Calculated properties

When a (010) slab of In<sub>6</sub>P<sub>5</sub>As (Cm, monoclinic) (12.5 Å thick) is calculated with GGA-PBEsol, the γ<sub>surf</sub> is 0.70 J m⁻².
We ran PET-OMAD-S (machine-learned potential) on PtTiSiGe (Pmn2<sub>1</sub>, orthorhombic) and found that its formation energy is -0.59 eV atom⁻¹.
We ran MACE-MPA-0 (machine-learned potential) on a S atom occupying a N lattice site (next to 1 Ge and 2 Si) in Ge<sub>3</sub>Si<sub>3</sub>N<sub>8</sub> (P-6, hexagonal) (site fraction 1/24) and found that its substitution energy is 2.49 eV.
We ran GGA-PBE on a Cd atom occupying a Bi lattice site in a sheet of BiSbTe<sub>3</sub> (site fraction 1/4) and found that its unit cell dimension a is 4.324 Å, its lattice constant b is 7.562 Å, its distance between the outermost atomic planes is 7.535 Å, its average bond length at the dopant site (6 nearest neighbors) is 3.129 Å and its per-atom area change ΔA/A<sub>0</sub> is -1.145 %.
When a (001) slab of FeCo (Imma, orthorhombic) (11.9 Å thick) is calculated with GGA-PBE, the workfunction is 4.67 eV.
When a (010) slab of CSi<sub>2</sub>N<sub>4</sub> (P2<sub>1</sub>/m, monoclinic) (6.9 Å thick) is calculated with r²SCAN (remark: doubtful: the cell isn't fully relaxed), the IP is 5.39 eV.
We ran r²SCAN on the (110) surface of zinc-blende SiGe (F-43m) (9.9 Å film, hydrogen-capped) and found that its EA is 3.33 eV.
When a two-dimensional (2D) nanosheet of 1T-germanium diiodide (4L) is calculated with GGA-PBE, the effective mass of electrons is 0.22 m_e.
We ran LDA on a neutral native S interstitial in TiZrS<sub>4</sub> (P-3m1, trigonal) (24 atoms/cell) (remark: doubtful) and found that its total spin magnetic moment of the cell is 0.218 μB and its largest atomic spin magnetic moment is 0.024 μB.
When NiIn4 (Ccce) is calculated with PET-OMat-S (machine-learned potential), the cell volume per atom is 23.3 Å³ per atom.
We ran GGA-PBEsol on Mg<sub>8</sub>Ca<sub>3</sub>Sr (P3m1, trigonal) and found that its crystallographic density D<sub>x</sub> is 1.966 g cm⁻³, its mean nearest-neighbour distance is 3.242 Å, its unit cell dimension a is 6.282 Å, its length of lattice vector c is 9.941 Å, its average distance from Ca to its 16 nearest neighbors is 3.679 Å and its average distance from Sr to its 16 nearest neighbors is 3.698 Å.
When Li2TiF6 (P42/mnm) is calculated with r²SCAN, the theoretical widest DOS gap near the Fermi level E<sub>F</sub> is 4.994 eV and the theoretical energy gap between occupied and unoccupied states is 4.994 eV.
When Al<sub>2</sub>CuNi (P4/mmm, tetragonal) is calculated with PET-OMat-S (machine-learned potential), the cell volume per atom is 12.6 Å³ per atom.
When Sn<sub>3</sub>S<sub>4</sub>Se<sub>2</sub> (Cm, monoclinic) is calculated with PBE+D3(BJ), the effective mass of electrons is 0.34 m_e.
We ran PET-MAD-S 1.6+D3(BJ) (machine-learned potential) on BiSbSTe<sub>2</sub> (R3m, rhombohedral) and found that its formation energy is -0.27 eV atom⁻¹.
We ran HSE06@PBE on GeSiO4 (P21) and found that its theoretical energy band gap is 6.10 eV.
When the (110) surface of Na2BrCl (P4/mmm) (5.8 Å film) is calculated with GGA-PBEsol, the IP is 6.70 eV.
When a Mo atom occupying a Ta lattice site in VTaC<sub>2</sub> (R-3m, rhombohedral) (site fraction 1/7) is calculated with LDA, the density of states N(E) averaged over approximately E<sub>F</sub> ± 0.4 eV is 0.416 states/eV per atom.
When BaSi<sub>2</sub> (barium disilicide) (P6/mmm, hexagonal) is calculated with optB88-vdW, the theoretical energy band gap is 0.00 eV. Experiment gives BaSi2 (orthorhombic, BaSi2 type, Pnma) a band gap of 1.3 eV (300 K, indirect; one of two listed values).
We ran HSE03 on Pb<sub>3</sub>SnSe<sub>4</sub> (Pm-3m, cubic) and found that its theoretical energy band gap is 0.00 eV.
When a neutral Pt vacancy in PtCuAl2 (P4/mmm) (32-atom cell, from the pure elements) is calculated with GGA-PBEsol, the formation energy is 1.98 eV.
When a neutral S vacancy (site 6 of 6) in Zn<sub>5</sub>CdS<sub>6</sub> (P3m1, trigonal) (36 atoms/cell) is calculated with GGA-PBEsol, the average displacement of first-nearest-neighbor atoms away from the defect site is -0.300 Å and the largest displacement magnitude among host-lattice atoms is 0.588 Å.
When Cu<sub>2</sub>Li<sub>2</sub>SeTe (P4mm, tetragonal) is calculated with r²SCAN, the unit cell dimension a is 4.025 Å and the length of lattice vector c is 6.467 Å.
We ran GGA-PBEsol on a (11-20) slab of Bi<sub>2</sub>Mg<sub>2</sub>Ca (P-3m1, trigonal) (7.1 Å thick) and found that its EA is 3.87 eV.
When a sheet of Bi2Sb4Se6Te3 (C2/m) (1 layer) is calculated with PBE+D3(BJ), the theoretical energy band gap is 0.79 eV.
When a two-dimensional (2D) nanosheet of Pt<sub>2</sub>Sn<sub>2</sub>S<sub>4</sub>Te<sub>3</sub>Se is calculated with LAK (remark: doubtful: it includes the strain energy of another functional's geometry), the alloy formation energy referenced to the corresponding SnPtS<sub>2</sub>Se<sub>2</sub> and SnPtS<sub>2</sub>Te<sub>2</sub> sheets is -4.200 meV/atom.
When Pb<sub>2</sub>MgCa<sub>2</sub>Sr (Pmn2<sub>1</sub>, orthorhombic) is calculated with GGA-PBE, the formation energy is -0.43 eV atom⁻¹.
We ran r²SCAN on a neutral Ga interstitial in InGa2As3 (P1) (24-atom cell) and found that its largest displacement magnitude among host-lattice atoms is 0.130 Å.
When a neutral Al vacancy in AlSb (P3m1) (under -0.75% of biaxial strain in the (0001) plane, 36-atom cell) is calculated with GGA-PBEsol, the average displacement of first-nearest-neighbor atoms away from the defect site is -0.320 Å and the largest displacement magnitude among host-lattice atoms is 0.404 Å.
We ran GGA-PBEsol on a two-dimensional (2D) nanosheet of WS<sub>2</sub> (tungsten disulphide) and found that its EA is 3.76 eV.
We ran GGA-PBEsol on L10 AuCu (P4/mmm) and found that its formation energy is -0.07 eV atom⁻¹. Measurements on AuCu (P4/mmm) find a formation enthalpy of -18 kJ/mol (at 320 K, by liquid tin solution calorimetry).
When Ga<sub>2</sub>AlIn<sub>3</sub>N<sub>6</sub> (P31m, trigonal) is calculated with GGA-PBEsol, the directionally averaged hole effective mass (harmonic mean) is 0.251 m_e, the Hill-averaged shear modulus G<sub>H</sub> is 72.51 GPa, the E<sub>VRH</sub> is 188.5 GPa, the highest Gamma-point phonon wavenumber of the calculated cell is 691.6 cm-1 and the enthalpy of mixing ΔH<sub>mix</sub> from the P3m1 end members InGaN<sub>2</sub> and InAlN<sub>2</sub> is -0.703 meV/atom.